Simulation summary

We ran SevenNet-0 (machine-learned potential) on LaHSe₂ (No. 11) and found that its lowest zone-center optical phonon frequency (negative if imaginary) is 52.50 cm⁻¹.

When HfO₂ (No. 12) is calculated with PET-OMAD-S (machine-learned potential), the Voigt–Reuss–Hill shear modulus is 54.32 GPa, the Hill-averaged Young's modulus is 147.9 GPa, the Poisson's ratio ν_H in the Hill approximation is 0.362, the polycrystalline longitudinal elastic wave velocity v_l is 5.542 km/s, the transverse wave speed c_T in a polycrystalline solid is 2.581 km/s and the θ_D^el is 356.6 K. Experiment gives HfO2 (P21/c) a shear modulus of 109.2 GPa (powder, sonic resonance at room temperature) and a Debye temperature of 484 K (polycrystal, from elastic constants, from sonic-resonance elastic moduli). Experiment gives HfO2 (monoclinic, P21/c) a Young's modulus of 240 GPa (298 K). Experiment gives HfO2 (phase not stated) a Poisson's ratio of 0.2.

When AgAl₂AsTe₂ (No. 119) is calculated with HLE17, the calculated VBM–CBM gap is 1.4 eV.

We ran HSE06+D3(BJ) on Nb2CP2 (C2/m) (remark: without LO-TO splitting) and found that its highest-frequency Γ mode without LO–TO splitting is 680 cm⁻¹.

We ran DFT-LDA on ZrTiZn (No. 107) and found that its ΔH_f is -0.1 eV atom⁻¹.

We ran HISS on Zn₄Pt₂GaSi (No. 187) and found that its volume per atom is 15 Å³ per atom.

We ran DFT (PBEsol) on Ge4Se2STe (Cmmm) and found that its Voigt–Reuss–Hill shear modulus is 47.65 GPa, its Hill-averaged Young's modulus is 114.7 GPa, its Poisson's ratio ν_H in the Hill approximation is 0.203, its polycrystalline longitudinal elastic wave velocity v_l is 4.707 km/s, its transverse wave speed c_T in a polycrystalline solid is 2.872 km/s and its θ_D^el is 337.8 K.

When Hf3ZrO8 (P2/m) is calculated with r2SCAN meta-GGA, the lowest zone-center optical phonon frequency (negative if imaginary) is 79.99 cm⁻¹, the direction-averaged lattice contribution to the thermal conductivity at room temperature is 17.37 W/(m K) and the average κ_L at room temperature (isotopically pure) is 17.50 W/(m K).

When Cd₄HgSSe₄ (No. 160) is calculated with PET-OMat-S (machine-learned potential), the elastic modulus C44 is 13.23 GPa, the Poisson's ratio ν_H in the Hill approximation is 0.348, the polycrystalline longitudinal elastic wave velocity v_l is 3.403 km/s, the transverse wave speed c_T in a polycrystalline solid is 1.644 km/s and the θ_D^el is 178.4 K.

When K4ZnBiSb (R3m) is calculated with DFT (PBEsol), the Voigt–Reuss–Hill shear modulus is 5.38 GPa, the Hill-averaged Young's modulus is 14.17 GPa, the ω_max(Γ) of the simulation cell is 268.7 cm⁻¹, the mixing energy relative to K₄ZnSb₂ and K₄ZnBi₂ in the R3̄m structure is 0.815 meV/atom and the Poisson's ratio ν_H in the Hill approximation is 0.316.

We ran PET-OMat-S (machine-learned potential) on In3Al2NSb4 (R3m) and found that its Voigt–Reuss–Hill shear modulus is 12.23 GPa, its Hill-averaged Young's modulus is 33.54 GPa, its elastic modulus C11 is 55.40 GPa, its elastic modulus C12 is 41.11 GPa, its elastic modulus C13 is 28.13 GPa and its elastic modulus C33 is 90.15 GPa.

When Zr₂V₂CN₃ (No. 65) is calculated with PET-OMat-S (machine-learned potential), the bulk modulus B is 236 GPa.

We ran mBEEF on Ca3MgO4 (Pmmm) and found that its volume per atom is 13 Å³ per atom.

We ran r2SCAN meta-GGA on InAlSb2 (P3m1) (-0.75% biaxial strain in the (0001) plane) and found that its ε_zz (z normal to the (0001) plane) is 0.351 %.

We ran HSE06 hybrid DFT on Na₂PbGeTe₄ (No. 121) and found that its calculated VBM–CBM gap is 0.9 eV.

We ran AM05 on Cu₆AsN (No. 225) and found that its optical anisotropy Δn (n_e − n_o) is 0.000.

When In₅Al₂As₄Sb₃ (No. 160) is calculated with SevenNet-l3i5 (machine-learned potential) (remark: without LO-TO splitting), the highest-frequency Γ mode without LO–TO splitting is 325 cm⁻¹.

When LaYCo (No. 71) (+1.6% uniaxial strain along [100]) is calculated with HSE12, the volume per atom is 26 Å³ per atom.

When BaMgO₂ (No. 129) is calculated with B3PW91, the volume per atom is 15 Å³ per atom.

When W₃Se₄Te₂ (No. 164) is calculated with r²SCAN+rVV10, the ρ is 9.245 g/cm3, the avg. NN distance r_NN is 2.586 angstrom, the lattice parameter a is 3.370 angstrom, the unit-cell parameter c is 20.50 angstrom and the ⟨d_NN⟩ (W site, 6-fold coordination) is 2.609 angstrom.

We ran r²SCAN+D3(BJ) on C2CdN2S2 (P21/c) and found that its volume per atom is 18 Å³ per atom.

When SrRhGa (No. 129) (+1.5% biaxial strain in the (001) plane) is calculated with DFT-LDA, the density of states within about 0.2 eV of the Fermi energy is 0.272 states/eV per atom, the strain energy per atom is 4.272 meV/atom and the ⟨σ_∥⟩ (tension positive) is 2.028 GPa.

We ran r2SCAN meta-GGA on SrMg₂P₂O₈ (No. 148) (remark: without LO-TO splitting) and found that its highest-frequency Γ mode without LO–TO splitting is 1189 cm⁻¹.

We ran r²SCANh on InGaN₂ (No. 156) and found that its volume per atom is 13 Å³ per atom.